Calculated properties

## Mn3TeO6 (R-3)
CHGNet 0.3.0 (machine-learned potential) results
remark: not the ground state
cell volume per atom: 12.6 Å3/atom
observed: volume = 12.11 Å³/atom (293 K, diffraction)

## Hf2ZrTiO8 (Cm), -3% biaxial strain in the (010) plane, other dimensions held
DFT-PBEsol results
me*: 0.83 m_0

## MgGe2Br6 (P-3m1, trigonal), fixed CdGe2Br6 cell
DFT-HSE06 results
calculated VBM–CBM gap: 3.10 eV

## AuAlI4 (R-3m)
PBE+D3(BJ) results
cell volume per atom: 31.0 Å3/atom

## orthorhombic perovskite BaTiO3, biaxial ε∥ = -2%, (001) plane
optB88-vdW results
elastic strain energy: 12.19 meV/atom
mean in-plane normal stress in the tension-positive convention: -7.323 GPa

## ordered PbS0.5Te0.5 (C2/m, monoclinic), ε_[001] = -3%, uniaxial
PET-OMat-S (machine-learned potential) results
elastic strain energy: 3.721 meV/atom
uniaxial stress (+ tensile, − compressive): -1.268 GPa

## CoNi4Si10 (C2/m, monoclinic), biaxial ε∥ = -1%, (001) plane
DFT-PBEsol results
maximum distance from Ni to its first-shell neighbors: 2.351 angstrom
out-of-plane strain normal to (001): 1.159 %

## SnPt3S2Se6, 2D sheet, εxx = +1.6%, other strain components zero, x ∥ shortest lattice vector
PET-OMat-S (machine-learned potential) results
elastic strain energy: 2.241 meV/atom
2D uniaxial stress σ (positive in tension): 1.091 N/m

## TiSiO4 (Pmn2_1, orthorhombic), fixed SnSiO4 cell
DFT-r2SCAN results
mean nearest-neighbour (NN) spacing: 1.842 angstrom
average of the 6 shortest interatomic distances from the Ti site: 2.003 angstrom

## LaScAl2O6 (P-3m1, trigonal)
DFT-r2SCAN results
calculated VBM–CBM gap: 4.14 eV

## LuScF6 (P-3m1, trigonal)
WC results
orientationally averaged effective hole mass (harmonic average): 2.687 m_0

## wurtzite SiC
GFN1-xTB (tight binding) results
Voigt–Reuss–Hill shear modulus: 132.9 GPa
E_Hill: 327.2 GPa
elastic constant C11: 396.5 GPa
elastic constant C12: 121.8 GPa
elastic constant C13: 80.00 GPa
elastic constant C33: 469.3 GPa
observed: SiC (4H, P63mc): Young's modulus = 480 GPa (single crystal, 298 K, p-type layer, doubly-clamped beams, resonant beam frequency); SiC (phase not stated): shear modulus = 190 GPa (ceramic, approximate value)

## GaAl4P2Sb3 (R3m), -0.75% biaxial strain in the (10-10) plane
PET-MAD-S 1.6 (machine-learned potential) results
elastic strain energy: 1.184 meV/atom
mean in-plane normal stress in the tension-positive convention: -0.969 GPa

## RbCdBr3 (Pm-3m)
DFT-r2SCAN results
Voigt–Reuss–Hill shear modulus: 13.22 GPa
E_Hill: 34.48 GPa
elastic constant C11: 53.51 GPa
elastic constant C12: 17.20 GPa
elastic constant C44: 10.67 GPa

## Na3SbSe4 (I-43m, cubic), fixed Na3SbS4 cell
HSE06@PBE results
calculated minimum direct band gap: 1.799 eV

## Ag2Co2AlGaO6 (Pmm2, orthorhombic), without spin polarization
DFT-r2SCAN results
calculated VBM–CBM gap: 0.00 eV